Simulation summary

When CuAu-I GaAlAs2 is calculated with AM05, the structural energy difference relative to the Cm form is -5.67 meV atom⁻¹.

When α-BiI (C2/m) (started as C2/m (form 2)) is calculated with PET-OMat-S (machine-learned potential) (remark: doubtful: it includes the strain energy of another functional's geometry), the ΔEf is -0.35 eV per atom.

When K2TaNbO6 (P4/mmm) is calculated with PBEsol, the ΔEf is -2.70 eV per atom.

When Al4GeO8 (C2/m) is calculated with PBE, the calculated direct gap Eg,dir is 3.756 eV.

We ran PBE on Zr7C3N4 (C2/m) and found that its ΔEf is -1.45 eV per atom.

We ran PBE+D3(BJ) on GaSe (Fm-3m) (remark: doubtful) and found that its structural energy difference relative to the P-6m2 form is 150.5 meV atom⁻¹.

We ran PBEsol on Pt7NiGe3Si5 (Pm) (+2.4% biaxial strain in the (001) plane, other dimensions held) and found that its mean nearest-neighbour (NN) spacing is 2.432 Å, its shortest Pt–neighbor distance in the first coordination shell is 2.405 Å and its d_max from Pt to its first coordination shell is 3.088 Å.

We ran LDA on ScSbSeTe2 (R3m) and found that its average volume per atom is 27.4 Å^3/atom.

We ran vdW-DF-cx on Bi2CoFeO6 (R3) (remark: doubtful: the gap is so narrow that the bands may be inverted) and found that its effective mass of electrons is 1.21 m_e.

We ran PBE on PtNi3AuZn3 (P-4m2) (+1.6% biaxial strain in the (100) plane) and found that its energy relative to the unstrained structure is 3.006 meV atom⁻¹ and its average in-plane normal stress (+ tensile, − compressive) is 2.184 GPa.

When TiWRu3Ni3 (Pmm2) (+4.5% biaxial strain in the (100) plane) is calculated with PBE, the average volume per atom is 13.5 Å^3/atom.

We ran PBEsol on Pd3Fe (C2/m) and found that its mass density is 11.14 g cm⁻³, its mean nearest-neighbour (NN) spacing is 2.649 Å, its lattice parameter a is 8.963 Å, its b-axis lattice constant is 2.722 Å, its lattice constant c is 4.677 Å and its conventional unit-cell parameter β is 101.4 °.

We ran PBEsol on In3GaP4 (R3m) (-2.4% biaxial strain in the (0001) plane) and found that its lattice parameter a is 3.982 Å, its lattice constant c is 40.63 Å, its mass density is 4.804 g cm⁻³, its mean nearest-neighbour (NN) spacing is 2.445 Å, its shortest P–neighbor distance in the first coordination shell is 2.347 Å and its d_max from P to its first coordination shell is 2.542 Å.

When Hf3ZrO8 (I-42m) (+3% biaxial strain in the (100) plane) is calculated with PET-MAD-S 1.6 (machine-learned potential), the average volume per atom is 11.7 Å^3/atom.

When HfSiC2 (Pmm2) is calculated with LDA, the density of states within about 0.2 eV of the Fermi energy is 0.361 states/eV per atom and the average vF is 6.137 10⁵ m/s.

When orthorhombic La2TiO5 (-1% biaxial strain in the (001) plane) is calculated with PET-MAD-S 1.6 (machine-learned potential), the energy relative to the unstrained structure is 1.412 meV atom⁻¹ and the average in-plane normal stress (+ tensile, − compressive) is -1.399 GPa.

When Al4SbAs3 (P-43m) is calculated with PBEsol, the bulk modulus B is 66 GPa.

We ran r2SCAN on ZrTiN2O (Cc) (-3% biaxial strain in the (001) plane) (remark: doubtful) and found that its hole conductivity effective mass (directional harmonic mean) is 1.771 m_e.

When InGa3Se3S (P3m1) (at 6 GPa) is calculated with GW (G0W0 from PBEsol), the calculated band gap Eg is 1.27 eV.

We ran SevenNet-0 (machine-learned potential) on MnSiN2 (Pna2_1) (+2.4% biaxial strain in the (001) plane) and found that its energy relative to the unstrained structure is 12.41 meV atom⁻¹ and its average in-plane normal stress (+ tensile, − compressive) is 7.275 GPa.

We ran Stillinger-Weber (force field) on ZnS (P6_3mc) (+0.8% biaxial strain in the (0001) plane) and found that its average volume per atom is 19.9 Å^3/atom. Experimentally, unstrained ZnS (8-layer polytype, P63mc) has a volume of 19.71 Å³/atom (diffraction).

When GeSi2 (Cm) (+2% uniaxial strain along [010]) is calculated with GFN1-xTB (tight binding), the energy relative to the unstrained structure is 3.078 meV atom⁻¹ and the uniaxial stress (+ tensile, − compressive) is 2.145 GPa.

We ran PBEsol on La3Al3N2O6 (Cm) (-2.4% uniaxial strain along [001]) and found that its lattice parameter a is 12.11 Å, its b-axis lattice constant is 5.874 Å, its lattice constant c is 6.985 Å, its mass density is 4.995 g cm⁻³, its mean nearest-neighbour (NN) spacing is 1.909 Å and its shortest Al–neighbor distance in the first coordination shell is 1.688 Å.

We ran SCAN on rutile NbO2 (P42/mnm) (at 4 GPa) and found that its calculated band gap Eg is 0.00 eV. In experiments on NbO2 (I41/a) at ambient pressure, the band gap is 0.88 eV.

When 3R-MoS2 (R3m) is calculated with GFN1-xTB (tight binding) (remark: doubtful: it relaxed to a cell whose proportions differ from the given one's by over 8%), the average volume per atom is 17.8 Å^3/atom. In the lab, it shows a volume of 17.61 Å³/atom (diffraction).

We ran mBJ on Y2C2N4O (C2/c) and found that its effective mass of electrons is 1.79 m_e.

We ran HSE06@PBE on InGaAlP3 (P3m1) (-2% biaxial strain in the (0001) plane) and found that its calculated direct gap Eg,dir is 2.083 eV.

We ran SevenNet-0 (machine-learned potential) on Ba3TaTi2O9 (P4/mmm) (at 3 GPa) and found that its average volume per atom is 13.3 Å^3/atom.

We ran r2SCAN on TiGeSi2O8 (Immm) (+1% biaxial strain in the (100) plane) and found that its hole conductivity effective mass (directional harmonic mean) is 1.546 m_e, its energy relative to the unstrained structure is 2.209 meV atom⁻¹ and its average in-plane normal stress (+ tensile, − compressive) is 4.466 GPa.

When MoMnHgAl9 (P-6m2) is calculated with PBEsol, the density of states within about 0.4 eV of the Fermi energy is 0.617 states/eV per atom.

We ran r2SCAN on Sc2InP3 (P-6m2) (at 5 GPa) and found that its average volume per atom is 19.0 Å^3/atom.

We ran PBE on TiWSe5 (Pmn2_1) (at 2.5 GPa) and found that its calculated band gap Eg is 0.29 eV.